Computed values

At the rigid-ion Morse (force field) level, Mg₂SiO₄ in P-3m1, No. 164 (+1.2% uniaxial deformation along [11-20]) shows a strain-induced change in total energy of 0.478 meV per atom and a uniaxial stress (+ tensile, − compressive) of 1.171 GPa.

According to r2SCAN, PtTe2 in P-3m1 (-0.5% uniaxial strain along [11-20]) has a mean transverse strain ε_trans of 0.253 %.

At the HSE06 level, AlBN2 in Pmc21 (-3.6% biaxial strain in the (100) plane) shows a calculated E_gap of 5.8 eV.

According to HSEsol, AgNbSe3 in Cmcm has an atomic volume of 21 Å³ per atom.

According to HSE06, Ni₆SiAs in P4/mmm, No. 123 (remark: doubtful: the average over energy may be far from the value at the Fermi level itself, and can even change the other way) has an electronic density of states near the Fermi level (within about 0.2 eV) of 0.299 states/eV per atom.

When CdSiP2 (I-42d) is measured, the refractive index is 3.414 (at 632.8 nm, in the basal plane, 300 K). At the r2SCAN+D4 level, CdSiP₂ in I-42d, No. 122 shows a direction-averaged optical dielectric constant of 9.608 and a zero-frequency electronic refractive index (directional average) of 3.100.

According to mBEEF, ScBi₃Se₄Cl₄ in Cm, No. 8 has a calculated E_gap of 1.9 eV.

At the r2SCAN level, Nb3V3AlSn in R3 shows a formation energy from the elements of -0.1 eV atom⁻¹.

According to N12, La₂AsS in P4/mmm, No. 123 has an electronic density of states near the Fermi level (within about 0.2 eV) of 0.489 states/eV per atom, a mean carrier speed at the Fermi energy of 5.163 10⁵ m/s, a Voigt–Reuss–Hill shear modulus of 42.22 GPa, a Hill-averaged Young's modulus of 106.7 GPa, a C11 of 127.2 GPa and a C12 of 73.62 GPa.

At the PET-MAD-S 1.6 (machine-learned potential) level, Ti₄Ga₂CN in P-3m1, No. 164 shows a bulk modulus B_0 of 136 GPa.

At the vdW-DF2 level, Cu₂SnBr₆ in R-3, No. 148 (under 4 GPa) (remark: without LO-TO splitting) shows a highest Γ-point phonon frequency of 201 cm-1.

At the TM level, full-Heusler TiRu₂Ga shows an atomic volume of 14 Å³ per atom.

In the lab, InCuTe2 (I-42d) shows a volume of 29.33 Å³/atom (diffraction). At the SevenNet-l3i5 (machine-learned potential) level, CuAu-ordered InCuTe₂ in P-4m2, No. 115 shows an atomic volume of 31 Å³ per atom.

According to evGW0@r2SCAN, Rb₂HfCl₆ in P-3m1, No. 164 has a calculated E_gap of 7.4 eV.

According to r2SCAN, AgLiZnTe₂ in P3m1, No. 156 (cell parameters taken from NaLiZnTe₂) (remark: doubtful) has a static relative permittivity of 13.

According to WC, ZnInAsS in R3m, No. 160 has an atomic volume of 24 Å³ per atom.